- CoAuSi2 (space group Pmn21): PW91 cell volume per atom 14.5 Å³/atom
- Al3As2P (space group I-4m2, no. 119): r2SCAN length of lattice vector a 3.965 Å, lattice parameter c 16.82 Å, ρ_calc 3.288 g cm⁻³, average nearest-neighbor distance ⟨dNN⟩ 2.419 Å, mean bond length at the P site for 4-fold coordination 2.392 Å
- ZrTiSiGe (space group P21/m, no. 11): PET-MAD-S 1.6 (machine-learned potential) Hill shear modulus 75.29 GPa, Hill-averaged Young's modulus 188.4 GPa
- KAgSb2S4 (space group C2): r2SCANh calculated band gap 1.66 eV
- Ga3P2As (space group P3m1, no. 156), (11-20) facet, 7.9 Å thin film: PBE E_surf 0.65 J/m²
- MgZnSe2 (space group R-3m): r2SCAN+rVV10 (remark: doubtful) orientationally averaged effective hole mass (harmonic average) 0.560 m₀
- InAl3O6 (space group R3): PBE static k value 12.5
- zinc-blende GaP, (110) facet, 5.8 Å thin film: PBE E_vac − E_VBM 5.41 eV; vs experiment: ionisation energy 5.95 eV ((110) face)
- ZrNi, (001) film, about 8 Å thick, with Si for the outermost Ni: PBEsol DOS near EF (about ±0.2 eV) 1.068 states/eV per atom
- HfNbCN (space group R3m, no. 160), neutral N vacancy (V_N), 28-atom simulation cell: r2SCAN+SOC DOS near EF (about ±0.4 eV) 0.340 states/eV per atom
- A15 V3Sn, Pb-on-Sn substitution (Pb_Sn), x_Pb = 25%: WC (remark: doubtful) DOS near EF (about ±0.4 eV) 1.215 states/eV per atom
- Cd2Hg2ZnS5 (space group Imm2, no. 44): PET-OMat-S (machine-learned potential) Hill shear modulus 18.68 GPa, Hill-averaged Young's modulus 50.27 GPa, ν_VRH 0.346, aggregate compressional wave velocity VP 3.756 km s⁻¹, polycrystalline transverse sound velocity 1.823 km s⁻¹, θD from elastic constants 208.1 K
- Sc3CoC4 (space group Immm), (100) surface, 3.4 Å film: CHGNet 0.3.0 (machine-learned potential) E_surf 1.32 J/m²
- rock-salt ScN, (110) facet, 9.5 Å thin film: PBE+rVV10L (remark: doubtful: it includes the strain energy of another functional's geometry) E_surf 2.94 J/m²
- Ni4GeSi3 (space group R3, no. 146), As-on-Ge substitution (As_Ge), substitution level 1/4: PBEsol DOS near EF (about ±0.4 eV) 0.391 states/eV per atom
- cubic perovskite KZnF3, Cd-on-Zn substitution (Cd_Zn), substitution level 1/8: PBE ΔE_sub 0.69 eV